Q: What does PET-MAD-S 1.6 (machine-learned potential) give for MgGa2GeN4 (space group I-4) (remark: without LO-TO splitting)?
A: The maximum zone-center phonon frequency (no LO-TO splitting) is 711 1/cm.

Task: estimate the LAK result for InAuO (space group Cmme) (under 12 GPa).
Answer: mean atomic volume 17.9 Å^3/atom

As measured, unstrained CuAlO2 (P63/mmc) has a volume of 9.99 Å³/atom (diffraction).
Q: What does CHGNet 0.3.0 (machine-learned potential) give for 2H-CuAlO2 (biaxially strained by -2% in the (0001) plane)?
A: The mean atomic volume is 9.9 Å^3/atom.

Task: estimate the MS2 result for Sr2CrN3 (space group P-1) (under 3 GPa).
Answer: CBM effective mass 1.09 m_e

Task: estimate the PBEsol+D3 result for NaCsGeBr6 (space group F-43m) (remark: doubtful).
Answer: longitudinal wave speed cL in a polycrystal 2.648 km s⁻¹, S-wave velocity of the polycrystalline material 1.309 km s⁻¹ and Debye characteristic temperature from elastic data 134.2 K

Q: What does PBEsol give for ordered InTe0.5S0.5 (space group P4/mmm)?
A: The E_form is -0.30 eV/atom.

Q: What does PBEsol give for PbRuO2S (space group P4/mmm) (remark: doubtful)?
A: The magnetization M is 0.00 μB/atom.

Q: What does PBEsol give for ordered In0.75Al0.25P (space group Cm)?
A: The hole effective mass (harmonic mean over directions) is 0.195 m_e.

Q: What does HSE06@PBE give for SnWO5 (space group I4mm)?
A: The computed bandgap energy is 4.01 eV.

Q: What does PET-OMAD-S (machine-learned potential) give for Hf3SnO8 (space group Pmm2) ([100] axis strained uniaxially by +2%)?
A: The energy relative to the unstrained structure is 2.590 meV per atom and the stress along the uniaxial loading direction (positive for tension) is 3.733 GPa.

Task: estimate the r2SCAN result for SnSi4C (space group P3m1).
Answer: mean atomic volume 18.8 Å^3/atom

Q: What does PET-MAD-S 1.6 (machine-learned potential) give for ordered Ga0.5Al0.5As0.5Sb0.5 (space group P3m1) ([1-100] axis strained uniaxially by +3.6%)?
A: The energy relative to the unstrained structure is 8.869 meV per atom and the stress along the uniaxial loading direction (positive for tension) is 3.009 GPa.

Task: estimate the PBE result for ordered Sn0.2Si0.8C (space group P3m1) (remark: doubtful: it includes the strain energy of another functional's geometry).
Answer: E_form 0.09 eV/atom

Q: What does PET-OMAD-S (machine-learned potential) give for lanarkite (Pb2SO5) (biaxially strained by +1% in the (001) plane)?
A: The energy relative to the unstrained structure is 0.874 meV per atom and the mean in-plane stress σ∥ (positive = tensile) is 0.876 GPa.

Task: estimate the HSE06 result for MnPtTe2 (space group Pmma) ([100] axis strained uniaxially by -1%).
Answer: maximum spin magnetic moment on a single atom 3.981 Bohr magnetons

Q: What does PET-OMat-S (machine-learned potential) give for WTiSi2 (space group Pmc21) (biaxially strained by +3% in the (001) plane)?
A: The energy relative to the unstrained structure is 22.53 meV per atom and the mean in-plane stress σ∥ (positive = tensile) is 8.550 GPa.